We ran r²SCAN on SrGa2B2N (#139) and found that its calculated bandgap is 0.0 eV.
We ran LDA+SOC on 2H-WS2 (P63/mmc) (+2.25% shear strain between [0001] and [1-100]) and found that its calculated bandgap is 1.0 eV. Measurements on unstrained WS2 (2H, P63/mmc) find a band gap of 1.35 eV (single crystal, 300 K, indirect, optical absorption).
When AlGa3O6 (#8) is calculated with DD-r²SCANH, the calculated bandgap is 5.9 eV. When Al0.5Ga1.5O3 (alloy, monoclinic beta, C2/m) is measured, the band gap is 5.15 eV (film, XPS energy loss onset).
When InGaBAlP4 (#6) (-3.6% strain along [001], no Poisson relaxation) is calculated with HSE, the calculated bandgap is 1.3 eV.
When hafnium disulphide (#166) is calculated with GW (G₀W₀@r²SCAN) (remark: doubtful: the step to a band edge, which was taken from another method's bands, may not hold here), the calculated bandgap is 2.2 eV. Experimentally, HfS2 (1T octahedral layered, P-3m1) has a band gap of 1.96 eV.
When K2NiF4-type Rb2MgF4 (#139) (+3% strain applied along the [100] axis) is calculated with AM05, the calculated bandgap is 6.4 eV.
We ran GW (G₀W₀@HSE06) on Cd2HgSTe2 (Imm2) and found that its calculated bandgap is 1.1 eV.
When D03 triiron aluminide (biaxial ε∥ = -1%, (001) plane) is calculated with HSE12s, the calculated bandgap is 0.0 eV. When unstrained Fe3Al (Fm-3m) is measured, the band gap is 0 eV (metallic, no gap).
When ZnIn2S2Se2 (C2) is calculated with r²SCAN, the calculated bandgap is 1.6 eV.
When SnSi3 (#156) (-3% strain along [0001], no Poisson relaxation) is calculated with DFT-LDA, the calculated bandgap is 0.0 eV.
We ran PBE0 on zinc-blende CdSe (F-43m) (-3% uniaxial strain along [110]) and found that its calculated bandgap is 2.0 eV. As measured, unstrained CdSe (zincblende, F-43m) has a band gap of 1.7 eV (300 K).
We ran MS0 on Cs4KCuO2Se (#123) and found that its calculated bandgap is 1.4 eV.